When AsCuNa2Se4 (I-42m) is calculated with HISS, the calculated lowest direct bandgap is 1.677 eV and the harmonic average of the effective mass of holes over crystal directions is 1.260 mₑ.

When cubic boron monoarsenide (F-43m) (-1.5% uniaxial strain along [001]) is calculated with r²SCAN+D3(BJ)-ATM, the calculated lowest direct bandgap is 3.251 eV. In the lab, unstrained BAs (F-43m) shows a smallest direct gap of 4.12 eV (298 K, ellipsometry).

When In3Al2P2Sb3 (R3m) (+1.5% biaxial strain in the (0001) plane) is calculated with HSE06, the calculated lowest direct bandgap is 0.318 eV.

We ran GLLB-SC on MgS6Sr5 (C2/m) and found that its calculated lowest direct bandgap is 5.412 eV.

We ran optB88-vdW on AuCa2N (R3m) and found that its calculated lowest direct bandgap is 0.869 eV.

We ran DD-RSH-CAM on TlYS2 (R3m) and found that its calculated lowest direct bandgap is 3.477 eV.

When Al3As6Ga2In (P3m1) is calculated with HSE06, the calculated lowest direct bandgap is 1.365 eV.

When Cl2INa (C2/c) (+2% biaxial strain in the (001) plane) is calculated with HSE06, the calculated lowest direct bandgap is 2.720 eV, the strain energy is 0.816 meV atom⁻¹ and the avg. in-plane stress (+ = tension) is 0.201 GPa.

When beta-cristobalite-type germanium oxide (I-42d) (+2% biaxial strain in the (001) plane) is calculated with PBEsol, the calculated lowest direct bandgap is 3.879 eV. Experimentally, unstrained GeO2 (rutile, P42/mnm) has an optical gap of 5.35 eV (direct-allowed transition).

We ran PBEsol on NbO5V (P4/nmm) and found that its calculated lowest direct bandgap is 1.699 eV.

We ran HSE06 on Cd4BeS5 (I-4m2) and found that its calculated lowest direct bandgap is 2.381 eV.

We ran LDA on wurtzite GaP (P63mc) (+2.4% biaxial strain in the (10-10) plane) and found that its calculated lowest direct bandgap is 1.210 eV. When GaP (P63mc) is measured, the band gap is 2.19 eV (nanostructure, film, 10 K, photoluminescence excitation).

We ran HSE12s on niobia (Nb2O5) (C2/m) (+1% uniaxial strain along [001]) and found that its calculated lowest direct bandgap is 4.403 eV. As measured, unstrained Nb2O5 (orthorhombic, Pbam) has a band gap of 3.5 eV.

We ran HLE16 on FrLuSe2 (P63/mmc) and found that its calculated lowest direct bandgap is 3.489 eV.

When ZnIn2GeO6 (R-3) (on the lattice of ZnIn2SiO6) is calculated with r2SCAN, the calculated lowest direct bandgap is 2.191 eV.

We ran HSE06 on AsB5N4 (I-4) (on the lattice of B5N4P) and found that its calculated lowest direct bandgap is 4.618 eV.

When MgSe2TeZn2 (Cmc21) is calculated with HSE06, the calculated lowest direct bandgap is 2.056 eV.

We ran DD-r²SCANH on bismuthyl fluoride (BiOF) (R-3m) and found that its calculated lowest direct bandgap is 5.326 eV. In experiments on BiOF (P4/nmm), the band gap is 3.6 eV (approximate value).

When Al2N6Sc3Y (P-3m1) is calculated with DD-RSH-CAM, the calculated lowest direct bandgap is 2.347 eV.

When Cd2HgZnS4 (R3m) (+3% uniaxial strain along [1-100]) is calculated with GW (G0W0 from r²SCAN), the calculated lowest direct bandgap is 1.405 eV.

When M'-type yttrium orthotantalate (-1.5% biaxial strain in the (010) plane, other dimensions held) is calculated with HSE06, the calculated lowest direct bandgap is 6.134 eV. Experiment gives unstrained YTaO4 (C2/c) a band gap of 5.0 eV (transmittance).

We ran HISS+SOC on Y3Si2N3O4 (I-4m2) and found that its calculated lowest direct bandgap is 4.275 eV.

When As4BeCaSi2 (I-4) is calculated with HSE06, the calculated lowest direct bandgap is 1.552 eV.

We ran r2SCAN on BiGaO6Sr2 (C2/m) (on the lattice of Sr2AuBiO6) and found that its calculated lowest direct bandgap is 1.049 eV.

When zinc telluride (ZnTe) (P6422) (-2.4% uniaxial strain along [1-100], other dimensions held) is calculated with GW (G0W0 from r²SCAN), the calculated lowest direct bandgap is 1.643 eV. Experimentally, unstrained ZnTe (F-43m) has a band gap of 2.39 eV (2 K).

We ran PBEsol+U on AlPSZn (R3m) (+1% biaxial strain in the (10-10) plane) and found that its calculated lowest direct bandgap is 1.976 eV.

When diphosphorus pentaselenide (P2Se5) (Fdd2) is calculated with HSE06, the calculated lowest direct bandgap is 2.266 eV.

We ran HSE06 on plumbous oxide (PbO) (P42/mnm) and found that its calculated lowest direct bandgap is 0.625 eV. As measured, PbO (P4/nmm) has a smallest direct gap of 2.84 eV (300 K, optical absorption).

We ran HSE06 on B3N2P (I-4m2) (at 6 GPa) and found that its calculated lowest direct bandgap is 2.678 eV.

When alpha-trisilicon tetranitride (+2.25% shear strain between [0001] and [11-20]) is calculated with WC, the calculated lowest direct bandgap is 4.623 eV. In the lab, unstrained Si3N4 (P31c) shows an optical gap of 5.6 eV (powder, diffuse reflectance edge).

When CaSn2Te3 (Immm) (on the lattice of CaPb2Te3) is calculated with LDA, the calculated lowest direct bandgap is 0.690 eV.

When GaKTe2 (I-42d) is calculated with mBJ, the calculated lowest direct bandgap is 2.214 eV.